InAuMn<sub>2</sub> (space group P4/mmm), (110) biaxial strain, ε = +2% | MACE-MPA-0 (machine-learned potential) | atomic volume: 18 A^3/atom
Sc<sub>2</sub>RuLi (space group Fm-3m) | SevenNet-0 (machine-learned potential) | atomic volume: 18 A^3/atom
Sn5SSe4 (space group R-3m) | PET-OMat-S (machine-learned potential) | atomic volume: 27 A^3/atom
Cd<sub>4</sub>S<sub>3</sub>Se (space group C2/m), (001) biaxial strain, ε = -1% | PET-OMAD-S (machine-learned potential) | atomic volume: 20 A^3/atom
NbTaLi<sub>2</sub>O<sub>6</sub> (space group R-3), under uniaxial strain of -3% in the [11-20] direction | PET-MAD-S 1.6 (machine-learned potential) | atomic volume: 10 A^3/atom
TaTiAl2 (space group I4/mmm) | GGA-PBE | atomic volume: 16 A^3/atom
TiO<sub>2</sub> (anatase) | GGA-PBE | atomic volume: 12 A^3/atom; vs expt.: volume 11.37 Å³/atom (298 K, diffraction)
ZnMn<sub>3</sub>Li<sub>4</sub>O<sub>8</sub> (space group C2/m) | PBE+U | atomic volume: 9 A^3/atom
B2 TiCo (space group Pm-3m) | LDA (remark: doubtful) | atomic volume: 12 A^3/atom
Sn5Ge3Pb2 (space group Cm) | GGA-PBEsol | atomic volume: 33 A^3/atom
Ca<sub>2</sub>RbAsSe (space group I-4m2) | PET-OMAD-S+D3(BJ) (machine-learned potential) | atomic volume: 38 A^3/atom
Na5LiS6 (space group Amm2), at 1 GPa | PET-OMat-S+D3(BJ) (machine-learned potential) | atomic volume: 20 A^3/atom
SnTiBa<sub>2</sub>O<sub>6</sub> (space group P4/mmm), (110) biaxial strain, ε = +1% | GGA-PBEsol | atomic volume: 13 A^3/atom
ZrNb2 (space group Fmmm) | PET-OMAD-S (machine-learned potential) | atomic volume: 19 A^3/atom
CuPbOS (space group Pmmm) | SevenNet-0 (machine-learned potential) | atomic volume: 18 A^3/atom
Cu3Zn2 (space group R-3m) | PET-OMAD-S (machine-learned potential) | atomic volume: 12 A^3/atom
GeZr<sub>2</sub>SiO<sub>8</sub> (space group I-4) | SevenNet-0 (machine-learned potential) | atomic volume: 10 A^3/atom
Al<sub>2</sub>ScN<sub>3</sub> (space group Cm) | PET-OMat-S (machine-learned potential) | atomic volume: 12 A^3/atom
SnBi<sub>2</sub>NiO<sub>6</sub> (space group R3) | GGA-PBEsol | atomic volume: 13 A^3/atom
V<sub>3</sub>HfBa<sub>4</sub>O<sub>12</sub> (space group Cmmm) | PBE+U | atomic volume: 13 A^3/atom
ScCo3Al9 (space group R32) | GGA-PBE | atomic volume: 16 A^3/atom
KLaMoO4 (space group I4mm) | MACE-MPA-0 (machine-learned potential) | atomic volume: 15 A^3/atom
TaSbO<sub>5</sub> (space group I4mm) | GGA-PBE | atomic volume: 19 A^3/atom
InSb (space group P4/mmm), under 1 GPa | GGA-PBEsol | atomic volume: 28 A^3/atom; vs expt.: InSb (F-43m) at ambient pressure: volume 33.85 Å³/atom (diffraction)